Simulation summary

| Crystal | Symmetry | Case | Theory | Remark | Result | experimental value |
|---|---|---|---|---|---|---|
| Li5MoNAs2 | P4/mmm | - | DFT-r2SCAN | - | density of electronic states g(E) within roughly 0.2 eV on either side of the Fermi level 0.328 states/eV per atom | - |
| w-BN | P63mc | under uniaxial strain of -2.4% in the [11-20] direction, other dimensions fixed | DFT-PBE | - | energy relative to the unstrained structure 10.51 meV atom⁻¹; σ (uniaxial, tension positive) -23.93 GPa | - |
| KTaO3 | Pm-3m | - | PBE0@PBE | - | computed lowest direct bandgap 5.193 eV | smallest direct gap = 4.35 eV (single crystal, spectroscopic ellipsometry) |
| Au8SbAs3 | Amm2 | - | SCAN | doubtful: it includes the strain energy of another functional's geometry | E_f 0.13 eV atom⁻¹ | - |
| ZrNb3C4 | R-3m | - | PET-OMAD-S (machine-learned potential) | - | atomic volume 11.4 Å^3/atom | - |
| WSSe | Cm | +1.6% biaxial strain in the (100) plane, other dimensions held | PBE+D3(BJ) | - | m_e* 0.49 m₀ | - |
| alpha-Hf | - | +1% uniaxial strain parallel to [11-20] | PET-OMAD-S (machine-learned potential) | - | atomic volume 21.8 Å^3/atom | unstrained Hf (P63/mmc): volume = 22.38 Å³/atom (diffraction) |
| Sn3GeO8 | P2 | +1% uniaxial strain parallel to [010] | DFT-PBEsol | - | maximum first-shell bond length around oxygen 2.164 Å; mean ε_trans -0.310 % | - |
| Sc2InGaO6 | R3 | R3 order with 75% unlike pairs | DFT-PBE | - | a-axis length 5.330 Å; unit-cell parameter c 14.38 Å; crystal density 5.216 g/cm³; mean nearest-neighbour distance 2.038 Å | - |
| CaCoNiAs2 | I-4m2 | - | DFT-r2SCAN | - | density of electronic states g(E) within roughly 0.2 eV on either side of the Fermi level 0.418 states/eV per atom; spin polarization ratio near the Fermi energy -21.06 %; largest local spin magnetic moment μ_spin 1.284 μ_B | - |
| Ag3I2Br | P-6m2 | - | DFT-HSE06 | - | computed lowest direct bandgap 1.569 eV | - |
| LaAsP2 | C2/m | ε_biax = +3% in the (010) plane, all other strains zero | DFT-PBEsol | - | density of electronic states g(E) within roughly 0.2 eV on either side of the Fermi level 0.446 states/eV per atom; energy relative to the unstrained structure 20.95 meV atom⁻¹; mean in-plane normal stress in the tension-positive convention 5.084 GPa | - |
| Ge4SSe3 | Pm | (001) biaxial strain, ε = -1% | rev-vdW-DF2 | doubtful | direction-averaged hole mass m_h (harmonic mean) 0.563 m₀ | - |
| La2AsF2Cl | P4mm | - | PET-MAD-S 1.6 (machine-learned potential) | - | bulk modulus B_0 75 GPa | - |
| Co4TiAl3 | Im-3m | - | DFT-PBE | - | atomic volume 12.0 Å^3/atom | - |
| Mg5S2Se2Te | Imm2 | - | DFT-PBEsol | - | crystal density 3.030 g/cm³; mean nearest-neighbour distance 2.516 Å; a-axis length 4.186 Å; b-axis length 21.16 Å; unit-cell parameter c 5.832 Å; mean bond length between the Mg site and its 4 nearest neighbours 2.566 Å | - |
| CuAlCl4 | P-42c | - | PBEsol0 | - | computed band gap 5.16 eV | optical gap = 4.39 eV (powder, diffuse reflectance) |
| Fe8Co5Pd3 | Cmm2 | (001) biaxial strain, ε = +3% | DFT-PBE | - | maximum first-shell bond length around iron 3.027 Å; strain perpendicular to the (001) plane -2.674 % | - |
| MgZnO2 | R-3m | +1.2% biaxial strain in the (0001) plane | DFT-PBEsol | - | a-axis length 3.043 Å; unit-cell parameter c 14.51 Å; crystal density 5.209 g/cm³; mean nearest-neighbour distance 2.124 Å; minimum first-shell distance around Zn 2.151 Å; maximum first-shell bond length around zinc 2.151 Å | - |
| orthorhombic BaTiO3 | - | -0.75% uniaxial strain parallel to [001] | DFT-PBEsol | - | computed band gap 2.05 eV | unstrained BaTiO3 (perovskite, P4mm): band gap = 3.22 eV |
| In2PSb | R-3m | - | PET-OMat-S (machine-learned potential) | - | elastic tensor component C44 22.96 GPa | - |
| BaSnHf2O6 | P4/mmm | - | PBE0 | - | computed band gap 4.96 eV | - |
| Pd2SiGe | Pmc21 | - | DFT-PBEsol | - | density of electronic states g(E) within roughly 0.2 eV on either side of the Fermi level 0.282 states/eV per atom | - |
| TaNbP2 | Imm2 | (001) biaxial strain, ε = -0.8% | SevenNet-l3i5 (machine-learned potential) | - | energy relative to the unstrained structure 2.384 meV atom⁻¹; mean in-plane normal stress in the tension-positive convention -2.969 GPa | - |
| MgZn2Te3 | Imm2 | (001) biaxial strain, ε = +2% | HSE06+D3(BJ)-ATM | - | computed lowest direct bandgap 2.327 eV | - |
| CaSrTi2O6 | Amm2 | - | DFT-PBEsol | - | m_e* 0.62 m₀ | - |
| TiVCSn | P3m1 | - | revTPSS | - | density of electronic states g(E) within roughly 0.2 eV on either side of the Fermi level 0.852 states/eV per atom; Fermi-surface average of v_F 1.854 10⁵ m/s | - |
| Ca4Mg7Zn | Amm2 | - | MACE-MPA-0 (machine-learned potential) | - | lowest ω_opt(Γ) (< 0 if imaginary) 58.31 cm^-1 | - |
| Fe3Co2Mn | Cmmm | - | MACE-MPA-0 (machine-learned potential) | - | bulk modulus B_0 164 GPa | - |
| MgZnSSe | R3m | - | DFT-PBEsol | - | atomic volume 22.5 Å^3/atom | - |
| Sr2TiSnO6 | Fm-3m | +1% uniaxial strain along [110] | DFT-PBEsol | doubtful | direction-averaged hole mass m_h (harmonic mean) 1.095 m₀ | - |
| ZrTiSn2S8 | P2/m | (001) biaxial strain, ε = +1.6% | PBE+D3(BJ) | - | a-axis length 6.430 Å; b-axis length 3.642 Å; unit-cell parameter c 11.15 Å; crystal density 4.027 g/cm³; mean nearest-neighbour distance 2.524 Å; minimum first-shell distance around S 2.466 Å | - |